Computed values

Within r²SCAN, GaTaZr$_2$ in Fm-3m is found to have a bulk modulus K of 123 GPa.
Within r²SCAN, the IrOTi$_3$ (0 1 0) surface in Cmcm is found to have an electron work function of 3.59 eV.
Within G₀W₀@r²SCAN, SrCaSiO4 in P21/c is found to have a calculated QP gap at the G0W0 level of 7.72 eV.
NiAg2Sn3 in P63/mmc was studied in r²SCAN+rVV10, where its bulk modulus K equals 88 GPa.
CaZrO$_3$ (calcium zirconium trioxide) in R3c was studied in HSE, where its formation energy equals -3.42 eV/atom. In the lab, CaZrO3 (Pnma) shows a formation enthalpy of -1766.9 kJ/mol (298 K).
Within HSE, CsGa$_5$Se$_9$Te$_3$Zn$_4$ in P1 is found to have a calculated direct band gap of 2.60 eV and a calculated band gap including spin-orbit coupling of 2.43 eV.
the Ba$_2$CaCu$_2$Si$_2$ (0001) surface in P-3m1 was studied in r²SCAN+rVV10, where its specific surface energy equals 0.30 J/m2.
α-SnSe in Pnma was studied in r²SCAN+rVV10, where its shear modulus G equals 19 GPa. When SnSe (Pnma) is measured, the shear modulus is 9.7 GPa (ultrasonic pulse echo).
CuZn23Mo7TcN32 in P1 was studied in r²SCANh, where its calculated band gap equals 1.65 eV.
Within r²SCAN, Ba$_2$O$_5$Te in Pnma is found to have a calculated band gap of 2.63 eV.
Within r²SCAN+U, Y3WO7 in Cmcm is found to have a formation energy of -3.46 eV/atom.
the Al$_2$MgN$_4$Sn (2 1 0) surface in Pc was studied in r²SCAN (remark: may be polar), where its specific surface energy equals 2.07 J/m2.
Within r²SCANh, Al$_3$N$_4$Ti in Pmn2$_1$ is found to have an average volume per atom of 10.9 Å³/atom.
Within r²SCAN, B$_6$N$_5$ in P2$_1$/c is found to have an average volume per atom of 9.3 Å³/atom.
Within r²SCAN+rVV10, the GaTe$_5$Y$_5$ (1 0 1) surface in C2/m is found to have an electron work function of 3.92 eV.
La$_4$O$_{28}$Rb$_4$ReSbTa$_6$ in P1 was studied in r²SCANh, where its calculated band gap including spin-orbit coupling equals 1.64 eV, its crystal density equals 6.80 g/cc and its formation energy ΔE$_{cp}$ relative to the most competing phases equals 44 meV atom⁻¹.
Fe8Co8Ga5Te4 in P4/mmm was studied in r²SCAN, where its crystal density equals 7.40 g/cc, its formation energy ΔE$_{cp}$ relative to the most competing phases equals 382 meV atom⁻¹, its cohesive energy per atom equals 3.85 eV/atom and its Fermi-level density of states equals 0.47 per eV per atom.
MgGeP2 in Pca21 was studied in r²SCAN, where its total magnetic moment per atom equals 0.00 μB/atom.
Within r²SCAN, As$_3$Sc$_4$Se in P-6m2 is found to have a crystal density of 4.84 g/cc, a formation energy ΔE$_{cp}$ relative to the most competing phases of 38 meV atom⁻¹, a cohesive energy per atom of 5.07 eV/atom and a Fermi-level density of states of 0.37 per eV per atom.
Ge$_3$KO$_9$Ta in P-6c2 was studied in r²SCAN, where its average volume per atom equals 15.4 Å³/atom. When it is measured, the volume is 15.25 Å³/atom (diffraction).
Within r²SCAN, SrLaAlGeO6 in I-4, tetragonal is found to have a total magnetic moment per atom of 0.00 μB/atom.
In$_5$N$_4$ in R-3m was studied in r²SCAN+rVV10, where its formation energy equals -0.04 eV/atom.
Within the study of adsorption in HSE06+D4 (starting from r²SCAN's structures), a (0 1 0)-oriented surface of NaYSiO$_4$ (sodium yttrium orthosilicate) in Pnma is found to have an E$_{ads}$(H) from HSE06+D4 of 0.85 eV.
Within r²SCAN, PdSe (palladium monoselenide) in P4$_2$/mmc is found to have an average volume per atom of 21.9 Å³/atom. Experiment gives PdSe (P42/mbc) a volume of 19.50 Å³/atom (153 K, diffraction).
Within r²SCAN, Ga$_2$Pt$_3$Si$_4$ in Imm2 is found to have a total magnetic moment per atom of 0.00 μB/atom.
Within r²SCAN+rVV10, the (10-12) surface of HgAs2O6 in P-31m is found to have a VBM depth below vacuum (semi-local functional) of 7.74 eV and an electron affinity at the semilocal level of 6.22 eV.
Within r²SCAN+rVV10, the Sn$_3$Te (2 1 0) surface in P4/mmm is found to have an electron work function of 4.17 eV.
Within r²SCAN, Al$_4$CO$_4$ (aluminium tetraoxycarbide) in I-4 is found to have a formation energy of -2.45 eV/atom. In the lab, Al4CO4 (Cmc21) shows a formation enthalpy of -2303 kJ/mol (powder, 298.15 K, vapour pressure measurements).
Within DD-r²SCANH with spin-orbit coupling, CuLuSe$_2$ in P6$_3$mc is found to have a lowest direct band-to-band transition energy minus band gap in DD-r2SCANH of 0.47 eV.
Within r²SCAN, the Pd$_{13}$Si$_2$ (1 3 1) surface in P-1 is found to have a specific surface energy of 1.51 J/m2.
Within r²SCAN+U, Cs8NbMo3O16 in P-1 is found to have a formation energy of -2.24 eV/atom.
Within r²SCAN, SrAlGeH in P3m1 is found to have a formation energy of -0.61 eV/atom.